DFT results

CuZn2InSe4 (I-42m), temperature: 600, bands: hse06, doping: 21
functional: r2SCAN's bands fitted to HSE06's (with spin-orbit coupling)
band gap of the bands used, in HSE06 with spin-orbit coupling, negative for an overlap: 1.37 eV

Ta3Nb3Sn2 (R32)
functional: r2SCAN
bulk modulus: 181 GPa

SrV4O9 (P4/n)
functional: r2SCAN+U
bulk modulus: 55 GPa

C15 HfMo$_{2}$
functional: r2SCAN
formation energy: -0.17 eV per atom
experiment: formation enthalpy = -19.2 kJ/mol (powder, high-temperature direct synthesis calorimetry)

KMnBr3 (Pnma)
functional: r2SCAN+U+rVV10, Reuss's bound at 300 K
Reuss bulk modulus at 300 K by r2SCAN+U: 21.0 GPa

Sr3La(CN2)2F5 (Cm)
functional: HSE06+D3
volume: 14.0 Å³ per atom

orthorhombic La$_{7}$Pb$_{3}$O$_{2}$ (Cmmm)
functional: r2SCAN+rVV10
volume: 26.9 Å³ per atom

AgCuZnSnSe4 (I-4)
functional: HSE06+D3
formation energy: -0.44 eV per atom